Calculated properties

Within MS2, Cu₂La (P6/mmm, no. 191) is found to have a volume of 20 Å³ per atom. Measurements on it find a volume of 20.76 Å³/atom (diffraction).